DFT results

HSE predicts that NaAcPb2Se4 in I4/mmm has a calculated bandgap energy of 1.3 eV.
DD-RSH-CAM gives AgHgBiF6 in P3, No. 143 a calculated bandgap energy of 5.9 eV.
HSE predicts that Re3Se4Te2 in P-3m1, No. 164 has a magnetic moment of 0.7 μB/atom.
HISS gives ZnCrP2O7 in P1, No. 1 a calculated bandgap energy of 5.3 eV.
GGA-PBEsol predicts that Ba2SH2 in I4/mmm, No. 139 has a min. optical phonon freq. at Γ (imag. as negative) of 69.68 cm-1, a mean electronic dielectric constant ε∞ of 5.177, a direction-averaged n(0) of 2.275 and a signed birefringence (nε − nω) of 0.026.
r²SCAN gives NaLi3Be2Te3S in Cm, No. 8 a frequency of the highest optical mode at Γ in the computed cell of 545.3 cm-1.
GGA-PBEsol predicts that MgAuPtAl in F-43m, No. 216 (in the unit cell of MgRhPtAl) has an electron-phonon coupling constant λ of 0.408 and an electronic MFP λe (T = 300 K) of 19.57 nm.
r²SCAN gives Bi2O2Se in I4/mmm a min. optical phonon freq. at Γ (imag. as negative) of 20.15 cm-1.
r²SCAN+D3(BJ) predicts that C6N4 in P21/c has a calculated bandgap energy of 2.3 eV.
SCAN gives D022 tantalum trialuminide in I4/mmm, No. 139 ((001) plane strained biaxially by +1%) a mean atomic volume of 16 Å³ per atom. As measured, unstrained TaAl3 (I4/mmm) has a volume of 15.75 Å³/atom (293 K, diffraction).
GGA-PBEsol predicts that Sc2RuAl in Fm-3m, No. 225 has a bulk modulus B0 of 120 GPa.
rSCAN gives Na2MnSnI6 in R3, No. 146 (remark: doubtful: it includes the strain energy of another functional's geometry) a formation enthalpy of -1.1 eV atom⁻¹.
r²SCAN predicts that V8Au in I4/mmm, No. 139 has a min. optical phonon freq. at Γ (imag. as negative) of 117.1 cm-1.
optB86b-vdW predicts that TiTaHfRu3 in P3m1, No. 156 has a mean atomic volume of 16 Å³ per atom.
r²SCAN gives MoV2N in C2/m, No. 12 a formation enthalpy of -0.7 eV atom⁻¹.
r²SCAN gives SrCdH2O2F2 in Pm (on the lattice of CaCdH2O2F2) a min. optical phonon freq. at Γ (imag. as negative) of 45.65 cm-1, a mean electronic dielectric constant ε∞ of 2.615 and a direction-averaged n(0) of 1.617.
r²SCAN+D3(BJ) gives Sc2Si4O11 in P-1, No. 2 a mean atomic volume of 14 Å³ per atom.
PET-MAD-S 1.6 (machine-learned potential) predicts that TiNbGaC in P63mc has a mean atomic volume of 14 Å³ per atom.
r²SCAN predicts that CdZn3SeTe3 in R3m, No. 160 (at p = 4 GPa) has an a of 4.230 Å, a unit-cell parameter c of 41.41 Å, a volumetric mass density of 5.979 g/cm³, a nearest-neighbor distance averaged over all atoms of 2.542 Å, a shortest Zn–X distance (X in the first shell) of 2.404 Å and a maximum distance from Zn to its first-shell neighbors of 2.590 Å.
GGA-PBEsol gives ZrZn2Ge in P4/mmm a formation enthalpy of -0.4 eV atom⁻¹.
GGA-PBEsol predicts that ordered Mg0.25Cd0.25Zn0.5 in I-4m2, No. 119 has a second-order elastic constant C13 of 47.66 GPa, a second-order elastic constant C33 of 82.83 GPa, a second-order elastic constant C44 of 7.97 GPa, a direction-averaged Drude plasma frequency of 9.315 eV, a free-carrier plasma energy in the ab plane of 9.363 eV and an unscreened plasma frequency along c of 9.216 eV.
r²SCAN gives lithium stannate (Li2SnO3) in Cmmm, No. 65 (under uniaxial strain of +2.4% in the [100] direction) a mean atomic volume of 10 Å³ per atom.
GGA-PBEsol gives Sc4Se3STe2 in C2, No. 5 ((010) plane strained biaxially by -1%) (remark: without LO-TO splitting) a top zone-centre optical mode of 298 cm-1.
rVV10 gives magnesium molybdate (MgMoO4) in Cmcm, No. 63 a polycrystalline shear wave velocity of 3.275 km s⁻¹ and a Debye temperature from elastic constants of 455.6 K.
HSE predicts that GaAlPSb in Pmm2, No. 25 has a calculated min. direct gap of 1.058 eV.
OFR2 gives trigonal barium disilicide in P-3m1, No. 164 (at p = 6 GPa) an electronic DOS in a window of about ±0.2 eV centered on the Fermi energy of 0.362 states/eV per atom and an average Fermi velocity of 5.741 10⁵ m/s.
GGA-PBEsol predicts that BaCaAg2Sn2 in Imm2, No. 44 ((100) plane strained biaxially by -1.5%) has a mean atomic volume of 26 Å³ per atom.
GGA-PBEsol gives CaTiN2 in P4/nmm a calculated min. direct gap of 0.698 eV.
PBEsol+DMFT gives ZrRu3B in Pm-3m, No. 221 a calculated bandgap energy of 0.0 eV.
WC predicts that CsCl-type RuSi in Pm-3m (-1.2% uniaxial strain along [111]) has an electronic DOS in a window of about ±0.2 eV centered on the Fermi energy of 0.112 states/eV per atom.
GGA-PBEsol gives Ti6LiAs2 in P-62m, No. 189 a min. optical phonon freq. at Γ (imag. as negative) of 139.6 cm-1.
HSE06+BSE predicts that orthorhombic silicon disulfide in Ibam, No. 72 has an Eb^exc of the direct-exciton ground state of 0.966 eV and a refractive index at 589 nm including excitonic effects of 2.231.